Simulation summary

Experiment gives unstrained VBO3 (R-3c) a saturation moment per atom of 0.362 μB (single crystal, static magnetisation). calcite-type vanadium borate (+2.4% biaxial strain in the (0001) plane) was studied in PBE, where its magnetic moment equals 0.40 μ_B/atom.